According to DFT-PBEsol, YCd2 in P6/mmm, hexagonal has a mean atomic volume of 23.4 A^3/atom. Experimentally, YCd2 (P-3m1) has a volume of 24.09 Å³/atom (diffraction).
At the DFT (LDA) level, CaRhZn in Imma, orthorhombic shows a mean atomic volume of 16.9 A^3/atom.
At the PET-OMat-S+D3(BJ) (machine-learned potential) level, Hf3S5Te in R3, rhombohedral shows a mean atomic volume of 23.2 A^3/atom.
According to DFT-PBEsol, Ga5AsSb4 in I-4m2 has a mean atomic volume of 27.3 A^3/atom.